DFT results

Zn2Cd3SeTe4 (space group F222, no. 22) | PBE (remark: doubtful: it relaxed to a cell whose proportions differ from the given one's by over 8%) | volume 32.2 Å³ per atom
AgGaTe2 (space group I-42d), (110) surface, 8.9 Å film | LDA | theoretical band gap 1.20 eV; vs expt.: bulk AgGaTe2 (I-42d): band gap 1.32 eV
zincblende MgO, substitutional lithium on the magnesium site (Li_Mg), 1 in 16 | SCAN | net spin moment of the cell 1 μB | largest spin moment on one atom 0.163 μB
C2As2Te (space group P-3m1, no. 164), two-dimensional (2D) nanosheet, 1 layer | PBEsol+D3(BJ) | cleavage energy 1.06 J/m²
HfGeSi4N8 (space group Pm, no. 6) | GFN1-xTB (tight binding) (remark: doubtful) | electron effective mass 7.45 electron masses
Pd3AgCu2Sn2 (space group Pm) | PBE | density of states within about 0.4 eV of the Fermi level 0.392 states/eV per atom
WSeTe (space group Pm, no. 6) | rev-vdW-DF2 | lattice constant a 5.911 Å | lattice constant b 3.417 Å | lattice constant c 13.71 Å
TlCr2(100) surface (space group I4/mmm, no. 139), 6.1 Å film | PBEsol (remark: doubtful) | density of states within about 0.2 eV of the Fermi level 0.808 states/eV per atom
MoNi (space group P4/nmm), (110) surface, 11.1 Å film | PBEsol | density of states within about 0.2 eV of the Fermi level 1.299 states/eV per atom
ZrLi2TeO6 (space group R3, no. 146), substitutional vanadium on the tellurium site, 1 in 4 | PBE (remark: doubtful) | substitution energy -2.28 eV
ordered Ge0.25Si0.75O2 (space group C2, no. 5), neutral interstitial copper atom (Cu_i), 24-atom cell | PBEsol | net spin moment of the cell 1 μB | largest spin moment on one atom 0.293 μB
TaTiSi4(010) surface (space group Amm2, no. 38), 3.5 Å film | PBEsol | work function 4.70 eV
GaAlAu(110) surface (space group F-43m, no. 216), 4.3 Å film | PBEsol+D3(BJ) | density of states within about 0.2 eV of the Fermi level 0.461 states/eV per atom
L12 Ni3Cu(111) surface, 6.0 Å film | r²SCAN | spin polarisation near the Fermi level -74.07 % | largest spin moment on one atom 0.792 μB
AlN, substitutional carbon on the nitrogen site (C_N), 5.56% C | r²SCAN | lattice constant a 3.125 Å | lattice constant c 4.963 Å | mean distance from the doped site to its 4 nearest neighbours 1.959 Å | change in volume per atom 1.013 %
CrLiO2 (space group C2/m, no. 12), neutral vacancy on the oxygen sublattice (V_O), 32-atom cell | PBE | mean outward shift of the defect site's first shell of neighbours 0.039 Å | largest shift of a host atom 0.133 Å